formula & space group & case & method & remark & result & experiment \\
\hline
In8NP7 & P-4m2, No. 115 & - & DFT-r2SCAN & - & E_form -0.29 eV per atom & - \\
Pb2AlNbO6 & P4/mmm, No. 123 & - & DFT-r2SCAN & doubtful & electron effective mass m* 0.44 m_e & - \\
RbHg2InSe4 & I222, No. 23 & - & PET-MAD-S 1.6+D3(BJ) (machine-learned potential) & - & E_form -0.69 eV per atom & - \\
MoAl & Cmmm, No. 65 & - & DFT (LDA) & - & E_form -0.13 eV per atom & - \\
rutile GeO2 & P42/mnm & -2.25% biaxial strain in the (110) plane, other dimensions held & DFT-r2SCAN & - & static dielectric constant 11.8 & unstrained GeO2 (P42/mnm): static permittivity 14.5 (single crystal, in the basal plane, infrared reflectance) \\
Li6AsO5I & F-43m, No. 216 & - & WC & - & E_form -1.93 eV per atom & - \\
LiGaSSe & I212121 & -2% biaxial strain in the (010) plane & DFT-PBEsol & - & cell volume per atom 20.8 Å3/atom & - \\
PtRh2Cd & Cmmm & - & DFT-HSE06 & - & electronic density of states near the Fermi level (within about 0.2 eV) 0.630 states/eV per atom; mean Fermi velocity ⟨vF⟩ 5.835 10⁵ m/s & - \\
Zn3CoN & P4/mmm, No. 123 & +2% uniaxial strain along [001] & HSE12s & - & calculated energy gap 0.00 eV & - \\
Cd3Se2Te & P3m1, No. 156 & -1.5% biaxial strain in the (0001) plane & SevenNet-0 (machine-learned potential) & - & cell volume per atom 31.5 Å3/atom & - \\
Tl2PdHgF6 & C2/m, No. 12 & - & r2SCAN+SOC & - & E_form -1.66 eV per atom & - \\
Hf2MoCu & P4/mmm, No. 123 & on the lattice of Hf2MoPt & DFT-r2SCAN & - & electronic density of states near the Fermi level (within about 0.2 eV) 0.866 states/eV per atom; mean Fermi velocity ⟨vF⟩ 4.121 10⁵ m/s; intraband plasma frequency ωp (isotropic average) 5.125 eV; in-plane Drude plasma frequency 5.160 eV; ħω_p,c 5.054 eV; direction-averaged ρλ 8.831 10⁻¹⁶ Ω m² & - \\
VMoSe3Te & P3m1 & on the lattice of TaMoSe3Te & optB88-vdW & - & magnetic moment per atom 0.15 μ_B/atom & - \\
B3As2Sb & I-4m2, No. 119 & -1% biaxial strain in the (001) plane & DD-RSH-CAM & - & calculated minimum vertical band gap 1.564 eV & - \\
MgGeP2 & I-42d & - & DFT-r2SCAN & - & bulk elastic modulus 72 GPa & - \\
ZnGa2STe2Se & P1 & +1.6% biaxial strain in the (100) plane, other dimensions held & DFT-PBEsol & without LO-TO splitting & top zone-centre optical mode 304 cm⁻¹ & - \\
HfFeGa5 & P4/mmm, No. 123 & -1.2% uniaxial strain along [100] & DFT-PBEsol & without LO-TO splitting & top zone-centre optical mode 314 cm⁻¹ & - \\
BaSrF2 & R-3m, No. 166 & +1.5% biaxial strain in the (0001) plane & PET-MAD-S 1.6 (machine-learned potential) & - & energy difference ΔE with respect to the unstrained lattice 2.825 meV atom⁻¹; mean in-plane stress σ∥ (positive = tensile) 1.046 GPa & - \\
YCd2SbO6 & R3 & +0.75% shear strain between [0001] and [11-20] & HSE06+BSE & - & refractive index at λ = 589 nm from the Bethe–Salpeter equation 2.083 & - \\
L12 TiIr3 & - & - & rSCAN & - & electronic density of states near the Fermi level (within about 0.4 eV) 0.681 states/eV per atom & - \\
Mg2Sb2O7 & C2/m & - & DFT-HSE06 & without LO-TO splitting & top zone-centre optical mode 957 cm⁻¹ & - \\
Ru3AlNi2 & P3m1, No. 156 & - & PBEsol+DMFT & - & highest long-lived on-site d-electron moment in the paramagnetic (PM) phase 0.185 μB; maximum instantaneous local moment of a d shell 1.585 μB; mass enhancement factor 1.439 & - \\
Y2SeS & R3m & - & r2SCAN+rVV10 & - & electronic density of states near the Fermi level (within about 0.4 eV) 0.224 states/eV per atom & - \\
Y2GeBrCl & C2/m, No. 12 & - & r2SCAN+D3(BJ) & - & Cl–neighbour distance averaged over the 3 closest atoms 2.809 Å; Br–neighbour distance averaged over the 3 closest atoms 2.954 Å & - \\